Computed values

When Zn2SSe (space group P-4m2) is calculated with PBE+D3 (remark: doubtful: it includes the strain energy of another functional's geometry), the total energy with respect to the P3m1 structure is -4.81 meV atom⁻¹.

We ran DFT (PBEsol) on orthorhombic SnHg2Se2Te (space group Imm2, orthorhombic) and found that its near-Fermi-level density of states (DOS, window half-width ≈ 0.2 eV) is 0.303 states/eV per atom.

We ran DFT (PBE) on infinite-layer CuCaO2 and found that its a is 3.890 angstrom, its c is 3.205 angstrom, its ρ is 4.643 g cm⁻³ and its mean nearest-neighbour distance is 2.089 angstrom. Measurements on it find a = 3.853, c = 3.177 Å (powder).

When rhombohedral NbHfCN (space group R3m, rhombohedral) (uniaxial [1-100] strain of +3%, laterally clamped) is calculated with DFT (r2SCAN), the near-Fermi-level density of states (DOS, window half-width ≈ 0.2 eV) is 0.339 states/eV per atom, the Fermi velocity averaged over the Fermi surface is 6.505 10⁵ m/s, the E_strain is 16.05 meV atom⁻¹ and the uniaxial stress (+ tensile, − compressive) is 14.71 GPa.

We ran LDA (VWN) on hexagonal AgNi (space group P-6m2, hexagonal) (remark: doubtful) and found that its magnetization M is 0.1 Bohr magnetons per atom.

We ran PBE+U on tetragonal Fe5HgO8 (space group I-4m2, tetragonal) and found that its magnetization M is 0.3 Bohr magnetons per atom.

When hexagonal VCu2N2Br (space group P-6m2, hexagonal) is calculated with SevenNet-l3i5 (machine-learned potential) (remark: without LO-TO splitting), the highest Γ-point phonon frequency is 512 cm⁻¹.

When Si3As4 (space group P63/m) is calculated with PET-OMat-S (machine-learned potential), the G_H is 17.52 GPa, the E_Hill is 46.96 GPa, the elastic stiffness coefficient c11 is 68.67 GPa, the elastic stiffness coefficient c12 is 42.47 GPa, the elastic stiffness coefficient c13 is 36.55 GPa and the elastic stiffness coefficient c33 is 72.61 GPa.

When hexagonal molybdenum mononitride (space group P63/mmc, hexagonal) (-1% isotropic strain within the (0001) plane) is calculated with PBE+rVV10L, the near-Fermi-level density of states (DOS, window half-width ≈ 0.2 eV) is 0.382 states/eV per atom.

When Sr2AlFeO6 (space group P4/mmm) is calculated with rVV10, the magnetization M is 0.3 Bohr magnetons per atom.

We ran DFT (PBE) on rhombohedral Ta2LiKO6 (space group R3, rhombohedral) (under 6 GPa) (remark: doubtful) and found that its longest O bond length in the first coordination shell is 2.174 angstrom.

We ran r2SCAN+rVV10 on orthorhombic TaBiPb2O6 (space group Pmm2, orthorhombic) (remark: doubtful) and found that its hole effective mass m_h* harmonically averaged over directions is 1.485 m0.

When rhombohedral Ga2PSb (space group R3m, rhombohedral) (-1% isotropic strain within the (0001) plane) is calculated with DFT (r2SCAN), the a is 4.056 angstrom, the c is 20.24 angstrom, the ρ is 5.048 g cm⁻³, the mean nearest-neighbour distance is 2.428 angstrom, the smallest first-neighbour distance of gallium is 2.353 angstrom and the longest Ga bond length in the first coordination shell is 2.649 angstrom.

When a sheet of indium monoselenide (biaxially strained in plane by +3%) is calculated with PBE0@PBE, the E_vac − E_CBM is 4.5 eV.

When hexagonal MoCr2N3 (space group P-62c, hexagonal) is calculated with DFT (PBE), the ΔE relative to the P-62m ordered structure (50% unlike pairs) is -9.758 meV atom⁻¹.

When monoclinic Hf3Si3N8 (space group C2, monoclinic) is calculated with HSE06@PBE, the calculated minimum direct energy gap is 3.029 eV.